Simulation summary

| Compound | Space group | Case | Method | Remark | Result | experimental value |
|---|---|---|---|---|---|---|
| TaNb2VN4 | P-6m2, No. 187 | Va_V (q = 0), supercell size: 32 atoms | r2SCAN+rVV10 | - | density of states within about 0.4 eV of the Fermi level 0.290 states/eV per atom; spin polarisation near the Fermi level 34.42 %; net spin moment of the cell 1.551 μB; largest spin moment on one atom 0.538 μB | - |
| NiAs-type BaO | - | Lu_Ba, Lu doping level: 12.5% | GAM | doubtful | net spin moment of the cell 1 μB | - |
| ordered Mg0.25Zn0.75MoO4 | C2, No. 5 | - | PBEsol | - | electron effective mass 1.28 electron masses | - |
| oP10-CrB4(001) | - | d_slab = 7.1 Å | r²SCAN | - | magnetic moment 0.15 μB per atom | - |
| chalcopyrite ZnGeP2 | I-42d, No. 122 | Re_Ge, substituted fraction x = 1/8 | PBEsol | doubtful | substitution energy 1.66 eV | - |
| In2F3 | C2/m, No. 12 | - | AM05 | - | formation energy -2.04 eV per atom | - |
| ordered GaP0.25As0.75 | P-4m2, No. 115 | - | LDA | - | calculated widest gap near the Fermi level 0.614 eV; calculated gap between filled and empty levels 0.614 eV | GaP0.25As0.75 (alloy, F-43m): band gap 1.72 eV (film, photoluminescence) |
| MgZn4Te5 | I-4m2 | Al substituting for Zn (site 1 of 2), 1 in 12 | SevenNet-0 (machine-learned potential) | - | substitution energy 0.05 eV | - |
| TaNb3VN5 | P3m1, No. 156 | Va_Nb (q = 0) (site 1 of 3), supercell size: 40 atoms | r²SCAN | - | density of states within about 0.4 eV of the Fermi level 0.217 states/eV per atom | - |
| hexagonal Mn3Sn | - | - | LDA | - | density of states within about 0.4 eV of the Fermi level 1.181 states/eV per atom; spin polarisation near the Fermi level -31.29 %; largest spin moment on one atom 3.032 μB | ordered moment 3 μB (hexagonal, AB-stacked breathing kagome, for Mn, neutron diffraction) |
| Cr3Rh7(110) | C2/m, No. 12 | d_slab = 14.4 Å | vdW-DF-cx | not the ground state | calculated band gap 0.00 eV | - |
| Hf5N4 | I4/m, No. 87 | - | r2SCAN+SOC | doubtful: it includes the strain energy of another functional's geometry | formation energy -1.70 eV per atom | - |